DFT results

formula & symmetry & case & method & result & experimental value \\
\hline
KNbF6 & P-31c & compare: structure & PBE & DFT-PBE atomic volume 24.52 Å3/atom; ΔE_f (PBE) -3.184 eV/atom & KNbF6 (P-4c2): volume 16.85 Å³/atom (diffraction) \\
K2PtP2 & Cmcm & compare: mixture & PBE & DFT-PBE atomic volume 27.28 Å3/atom; ΔE_f (PBE) -0.556 eV/atom & - \\
Heusler SnPd₂Gd & - & compare: structure & PBE & DFT-PBE atomic volume 20.04 Å3/atom; ΔE_f (PBE) -0.825 eV/atom; maximum atomic magnetic moment (PBE) 6.97 μB & - \\
LuTlSe₂ & R-3m, no. 166 & compare: elements & PBE & DFT-PBE atomic volume 28.55 Å3/atom; ΔE_f (PBE) -1.331 eV/atom & - \\
solid hydrogen peroxide (H2O2) & P41212 & compare: mixture & PBE & DFT-PBE atomic volume 8.93 Å3/atom; ΔE_f (PBE) -0.522 eV/atom & volume 8.24 Å³/atom (diffraction) \\
ZnCu₂Mg₂Si & Cmcm, no. 63 & compare: mixture & PBE & DFT-PBE atomic volume 15.00 Å3/atom; ΔE_f (PBE) -0.186 eV/atom & - \\
potassium tetrabromoplatinate(II) (K₂PtBr₄) & P4/mmm, no. 123 & compare: mixture & PBE & DFT-PBE atomic volume 36.00 Å3/atom; ΔE_f (PBE) -1.145 eV/atom & formation enthalpy -1.355 eV/atom (298 K) \\
IrSbTe & P2₁3, no. 198 & compare: elements & PBE & DFT-PBE atomic volume 22.73 Å3/atom; ΔE_f (PBE) -0.389 eV/atom & - \\
Ti2B2C & R-3m & compare: mixture & PBE & DFT-PBE atomic volume 9.22 Å3/atom; ΔE_f (PBE) -0.968 eV/atom & - \\
Pt₄Hf₃ & R-3, no. 148 & compare: elements & PBE & DFT-PBE atomic volume 18.12 Å3/atom; ΔE_f (PBE) -1.084 eV/atom & - \\
BiCuSr & P6₃/mmc, no. 194 & compare: mixture & PBE & DFT-PBE atomic volume 28.34 Å3/atom; ΔE_f (PBE) -0.538 eV/atom & - \\
yttrium oxide (Y₂O₃) & R-3c, no. 167 & compare: structure & PBE & DFT-PBE atomic volume 14.78 Å3/atom; ΔE_f (PBE) -3.525 eV/atom & Y2O3 (C): formation enthalpy -1905.3 kJ/mol (298 K); Y2O3 (Ia-3): volume 14.91 Å³/atom (diffraction) \\
NbZrGe & I4/mmm, no. 139 & compare: elements & PBE & DFT-PBE atomic volume 18.75 Å3/atom; ΔE_f (PBE) -0.705 eV/atom & - \\
SnLiF₃ & R3m, no. 160 & compare: mixture & PBE & DFT-PBE atomic volume 14.68 Å3/atom; ΔE_f (PBE) -2.522 eV/atom & - \\
PtLi₂S₂ & Immm, no. 71 & compare: mixture & PBE & DFT-PBE atomic volume 18.49 Å3/atom; ΔE_f (PBE) -0.894 eV/atom & - \\
Ta₃C₂N & P6₃/mmc, no. 194 & compare: mixture & PBE & DFT-PBE atomic volume 11.12 Å3/atom; ΔE_f (PBE) -0.767 eV/atom & - \\